α-PbO2-type germania (space group Pbcn, no. 60), +3.6% [001]/[010] shear strain | PET-OMAD-S (machine-learned potential) | strain energy per atom: 4.621 meV atom⁻¹ | shear stress: 4.462 GPa
AlInS3 (space group C2/m, no. 12) | PET-MAD-S 1.6+D3(BJ) (machine-learned potential) | formation energy per atom: -1.00 eV/atom
B2Ir3Y (space group P6/mmm, no. 191) | HSE06 | V/N: 13.2 Å³ per atom; vs observed: B2Ir3Y (C2/m): volume 13.18 Å³/atom (diffraction)
AuFrSe (space group Cmcm, no. 63), at the lattice parameters of FrAuS | HSE06 | calculated minimum direct energy gap: 2.183 eV
AgCdLaSb2 (space group P3m1, no. 156), +3% [11-20]/[1-100] shear strain | SevenNet-0 (machine-learned potential) | minimum optical phonon frequency ω_min at the Γ point (imaginary modes negative): 44.37 cm^-1
MoN4W3 (space group P3m1, no. 156) | PET-OMat-S (machine-learned potential) | formation energy per atom: -0.19 eV/atom
I2K (space group C2/m, no. 12) | RS-DDH | calculated band-gap energy: 3.29 eV
N2STa3 (space group P6_3/mmc, no. 194) | MACE-MPA-0 (machine-learned potential) | minimum optical phonon frequency ω_min at the Γ point (imaginary modes negative): 30.65 cm^-1
BaCaMgTe3 (space group Cmcm, no. 63), biaxially strained by -3% in the (100) plane | PBEsol | minimum optical phonon frequency ω_min at the Γ point (imaginary modes negative): 27.47 cm^-1
Heusler HfPd2Sn, biaxially strained by +1.6% in the (001) plane | r2SCAN (remark: without LO-TO splitting) | ω_max(Γ): 154 cm^-1
rhombohedral lanthanum orthoferrite | AM05 | magnetic moment: 0.74 Bohr magnetons per atom; vs observed: LaFeO3 (orthorhombic perovskite, Pnma): saturation moment per atom 0.0088 μB (single crystal, in a saturating field, weak ferromagnetic moment of canted antiferromagnet)
BaPb3Se4 (space group Cmmm) | r2SCAN | V/N: 31.3 Å³ per atom